First-principles data

In experiments on Cu2GeS3 (Cc), the band gap is 1.65 eV (powder, 295 K, quantum-efficiency edge). According to r2SCAN0, monoclinic Cu2GeS3 in Cc (on the r2SCAN structure) has a calculated band gap of 2.04 eV.